formula  space group  case  theory  remark  E_form [eV/atom]  experimental value
Mo5TaTi  #42  -  LDA  doubtful: it includes the strain energy of another functional's geometry  -0.05  -
BiCu2SbS2Cl4  #38  -  PBEsol+D3(BJ)  -  -0.68  -
Sn4Ni3  #12  -  LDA  doubtful: it includes the strain energy of another functional's geometry  -0.20  formation enthalpy = -168 kJ/mol (solution calorimetry in liquid tin)
SnAg2PbS4  #23  started as I222 (form 1)  vdW-DF-C09  doubtful: it includes the strain energy of another functional's geometry  -0.38  -
TiCoN2  #156  -  PBEsol  -  -0.84  -
ZnAu3V2  #123  -  PET-OMat-S (machine-learned potential)  not the ground state  -0.04  -
C16H4Cl4P4  P-1  -  HSE06+D3(BJ)  doubtful: it includes the strain energy of another functional's geometry  0.20  -
AgScSi2  #129  -  PET-OMat-S (machine-learned potential)  -  -0.26  -